Simulation summary

MoPt4 [I4/m], +0.5% biaxial strain in the (001) plane / PBEsol / atomic volume 15.0 Å3/atom
TiVSi2 [P2/m] / TM / average DOS within approximately ±0.2 eV of the Fermi level 0.690 states/eV per atom / mean magnitude of the group velocity on the Fermi surface 3.570 10⁵ m/s
gamma-nitrogen (N) / r²SCAN+D3(BJ) / calculated direct band gap 7.410 eV; vs lab value: N2 (Pa-3): optical gap = 8.5 eV (film, 6 K, VUV absorption)
CaCu2Se2 [P-3m1] / r2SCAN / average electron effective mass 0.15 m_e
Bi2SiO5 [Cmc21], +1.2% shear strain between [001] and [010] / HSE06 / calculated energy gap 4.02 eV
Ta3MoAl2C2 [P3m1] / r²SCAN+SOC / E_form -0.51 eV/atom
Fr2PtH2 [I4/mmm] / r²SCANh / calculated energy gap 2.10 eV
ScCuSnS3 [P21/m] / PBEsol / reciprocal of the direction-averaged inverse hole effective mass 0.520 m_e / polycrystalline shear modulus in the Voigt-Reuss-Hill approximation 23.00 GPa / E_Hill 59.83 GPa / ν (Hill average) 0.301 / isotropic aggregate V_P 4.121 km s⁻¹
MgCd2Zn2S5 [Imm2] / PBEsol / minimum optical phonon frequency ω_min at the Γ point (imaginary modes negative) 42.98 cm-1 / ε_∞ (isotropic average) 5.752 / zero-frequency electronic refractive index (directional average) 2.398
Zn6SeSTe4 [I222] / PET-OMAD-S (machine-learned potential) / polycrystalline shear modulus in the Voigt-Reuss-Hill approximation 30.52 GPa / E_Hill 78.30 GPa / ν (Hill average) 0.283 / isotropic aggregate V_P 4.060 km s⁻¹ / transverse acoustic velocity v_T in polycrystalline form 2.235 km s⁻¹ / Debye temperature from elastic wave velocities 260.9 K
hcp Ag [P63/mmc], +2% biaxial strain in the (11-20) plane / PBEsol / average DOS within approximately ±0.2 eV of the Fermi level 0.282 states/eV per atom / mean magnitude of the group velocity on the Fermi surface 13.43 10⁵ m/s / strain-induced change in total energy 7.924 meV atom⁻¹ / mean in-plane stress σ_∥ (positive = tensile) 3.808 GPa
GaSb [R-3m] / r2SCAN / unit-cell parameter a 4.344 Å / unit-cell parameter c 21.34 Å / volumetric mass density 5.468 g/cm³ / average nearest-neighbor distance 2.566 Å / shortest Ga nearest-neighbour distance 2.464 Å / longest center-to-vertex distance in the Ga coordination polyhedron 2.668 Å; vs lab value: GaSb (sphalerite, F-43m): density = 5.619 g/cm³